First-principles data

monoclinic ordered Hf0.5Zr0.5Se0.75S0.5Te0.75 in Pm / vdW-DF-cx (remark: doubtful: it includes the strain energy of another functional's geometry) / ΔE_mix vs. Pm Hf2Zr2S5Te3 and Pm Hf2Zr2Se5Te3 2.642 meV atom⁻¹
monoclinic Cu2MnSnSSe3 in Cm / MACE-MPA-0 (machine-learned potential) / average volume per atom 23 Å^3/atom
orthorhombic titanium orthosilicate in Cmmm / r2SCAN meta-GGA / average volume per atom 9 Å^3/atom
Be2SSe in P-4m2 / DFT (PBEsol) / average volume per atom 15 Å^3/atom
tetragonal W2IrRh in I4/mmm / MACE-MPA-0 (machine-learned potential) (remark: without LO-TO splitting) / ω_max(Γ) 180 1/cm
trigonal SnGeSi in P-3m1 / r2SCAN meta-GGA / heat of formation 0.1 eV per atom
orthorhombic calcium orthostannate in Pbam / r2SCAN meta-GGA / cell length a 5.745 Å / unit cell dimension b 9.713 Å / cell parameter along the c axis 3.266 Å / density 4.790 g cm⁻³ / mean nearest-neighbour (NN) spacing 2.154 Å / mean bond length at the Ca site for 7-fold coordination 2.438 Å; vs observed: a = 5.75, b = 9.699, c = 3.266 Å (orthorhombic Pb2PtO4-type, powder XRD, on the paper's own axes)
tetragonal MnAl2 in P4/mmm / DFT-LDA / lowest optical phonon frequency at Γ (imaginary shown as negative) 216.5 1/cm
θ-alumina in C2/m, (001) in-plane biaxial strain of -2% / DFT-LDA / theoretical lowest direct bandgap 5.349 eV; vs observed: unstrained Al2O3 (α, R-3c): band gap = 8.8 eV (direct)
monoclinic ordered Zr0.5Ti0.5Nb2Mo3 in C2/m / DFT (PBEsol) / average volume per atom 16 Å^3/atom
LiGaSSe in I212121, -1% biaxial strain in the (010) plane / r2SCAN meta-GGA (remark: without LO-TO splitting) / ω_max(Γ) 369 1/cm
orthorhombic InGaS3 in Cmc21 / BEEF-vdW / theoretical band gap 1.7 eV; vs observed: InGaS3 (P61): band gap = 2.73 eV (imaging spectroscopic ellipsometry)